Q: What does r²SCAN give for Y<sub>3</sub>HfRu<sub>4</sub> (P4/mmm)?
A: The mean Bader basin volume (Y) is 14.2 Å³, the mean Bader basin volume (Hf) is 13.4 Å³ and the mean Bader basin volume (Ru) is 23.6 Å³.

Q: What does r²SCAN give for EuAgAs (P63/mmc)?
A: The resistivity times mean free path along worst axis is 303 ×10⁻¹⁶ Ω m² and the spin polarisation of current is 100 %.

Task: estimate the r²SCAN result for Hf<sub>3</sub>Ni<sub>5</sub> (Cmcm).
Answer: unscreened plasma energy of free electrons 2.49 eV, least unscreened plasma energy over polarisations 2.24 eV, lowest plasmon 15.78 eV, plasmonic quality −ε1/ε2 at 633 nm 0.17, sunlight absorbed by an opaque piece 38 % and daylight through a 10 nm film 20 %

Q: What does r²SCAN give for the 119Sn Mössbauer spectrum of Ce3Ag4Sn4 (Immm)?
A: The mean isomer shift against CaSnO3 or SnO2 is 1.80 mm/s.

Q: What does r²SCAN give for Nb4GaSi (P4/mcc)?
A: The field gradient Vzz (Nb) is -3.32 ×10²¹ V/m², the field gradient's asymmetry (Nb) is 0.24, the quadrupole coupling size (Nb) is 25.7 MHz, the highest NQR line (Nb) is 4.26 MHz, the field gradient Vzz (Ga) is 6.51 ×10²¹ V/m² and the field gradient's asymmetry (Ga) is 0.00.

Task: estimate the r²SCAN result for TbPtGe<sub>2</sub> (Immm).
Answer: permittivity at 633 nm (ε1) 5.6 and permittivity at 633 nm (ε2) 20

Q: What does r²SCAN give for CaMgAg<sub>2</sub> (R-3m)?
A: The permittivity at 633 nm (ε1) is -12 and the permittivity at 633 nm (ε2) is 8.0.

Task: estimate the r²SCAN result for ScTi3 (P63/mmc).
Answer: field gradient Vzz (Sc) 2.46 ×10²¹ V/m², field gradient's asymmetry (Sc) 0.02, quadrupole coupling size (Sc) 13.1 MHz, highest NQR line (Sc) 2.80 MHz, field gradient Vzz (Ti) 2.37 ×10²¹ V/m² and field gradient's asymmetry (Ti) 0.30

Task: estimate the r²SCAN result for NiCu<sub>5</sub> (Amm2).
Answer: field gradient Vzz (Ni) 0.62 ×10²¹ V/m², field gradient's asymmetry (Ni) 0.30, quadrupole coupling size (Ni) 2.43 MHz and highest NQR line (Ni) 1.23 MHz

In experiments on TeO2 (Pbca), the optical gap is 3.7 eV (optical absorption).
Task: estimate the GW (G0W0@r²SCAN) result for beta-tellurium dioxide (Pbca).
Answer: calculated least direct gap 3.75 eV, quasiparticle weight at valence top 0.78, quasiparticle weight at conduction bottom 0.82, calculated band gap with spin-orbit coupling 3.67 eV and calculated least direct gap with spin-orbit coupling 3.67 eV

Q: What does r²SCAN give for Ti<sub>2</sub>CoGa<sub>2</sub> (I4<sub>1</sub>/amd)?
A: The net magnetic moment is 0.1 μB/atom.

Task: estimate the r²SCAN result for La<sub>6</sub>CoZnIn<sub>2</sub> (R-3).
Answer: plasma frequency 1.97 eV, rms Fermi velocity 2.85 ×10⁵ m/s, resistivity times mean free path 39.1 ×10⁻¹⁶ Ω m², lowest plasma frequency 1.91 eV, highest plasma frequency 2.07 eV and resistivity times mean free path along best axis 34.7 ×10⁻¹⁶ Ω m²

Q: What does r²SCAN give for Rh2AuSi (P4/mmm) (remark: metallic, and in good metals electrons carry most of the heat)?
A: The bulk over shear modulus is 3.04, the longitudinal sound speed is 4.87 km/s, the transverse sound speed is 2.33 km/s, the mean sound speed is 2.62 km/s, the Debye temperature is 323 K and the minimum lattice thermal conductivity is 0.91 W/(m K).

Task: estimate the r²SCAN result for CuAuF4 (I4/mcm).
Answer: reflectance (450 nm) 5 %, reflectance (550 nm) 10 %, reflectance (633 nm) 13 % and reflectance (650 nm) 12 %

Q: What does r²SCAN give for SrPd<sub>2</sub>In<sub>3</sub> (Cmcm)?
A: The absorption of a small sphere in water (400 to 700 nm) is 21 μm²/μm³ and the absorption of a small sphere in water (700 to 1350 nm) is 6.1 μm²/μm³.

Q: What does r²SCAN give for SrGa<sub>2</sub>(P<sub>2</sub>O<sub>7</sub>)<sub>2</sub> (P-1)?
A: The electrons per atom (filled shells, Ga 4s) is 0.5, the band centre from the valence band top (filled shells, Ga 4s) is -7.44 eV, the electrons per atom (filled shells, Ga 4p) is 0.8, the band centre from the valence band top (filled shells, Ga 4p) is -5.25 eV, the electrons per atom (filled shells, P 3p) is 1.1 and the band centre from the valence band top (filled shells, P 3p) is -5.27 eV.

Task: estimate the r²SCAN result for Hf<sub>3</sub>Zr<sub>3</sub>FeSn<sub>2</sub> (P-62m).
Answer: site moments (Zr) -0.12 μB and site moments (Fe) 1.64 μB

Task: estimate the r²SCAN+rVV10 result for HgHI (C2).
Answer: volume 30 Å³/atom

Task: estimate the r²SCAN result for Mg<sub>3</sub>Cu<sub>4</sub>Al<sub>2</sub> (C2/m).
Answer: absorption of a small sphere in water (400 to 700 nm) 13 μm²/μm³ and absorption of a small sphere in water (700 to 1350 nm) 3.3 μm²/μm³

Task: estimate the r²SCAN result for CaNi2As2 (P-3m1).
Answer: resistivity times mean free path along worst axis 22.4 ×10⁻¹⁶ Ω m²

Task: estimate the r²SCAN result for Ca<sub>2</sub>YPaO<sub>6</sub> (R3).
Answer: mean Bader charge (Ca) 1.58 e, mean Bader charge (Y) 2.23 e, mean Bader charge (Pa) 2.91 e and mean Bader charge (O) -1.38 e

Q: What does r²SCAN give for Ca<sub>2</sub>Co<sub>2</sub>CP<sub>2</sub> (C2/m)?
A: The states at the Fermi level is 0.38 per eV per atom.

Task: estimate the HSE06 result for Ca<sub>5</sub>MnS<sub>6</sub> (C2/m).
Answer: calculated least direct gap 3.46 eV

Task: estimate the r²SCAN result for PdPtSn (P2<sub>1</sub>/m).
Answer: volume 18 Å³/atom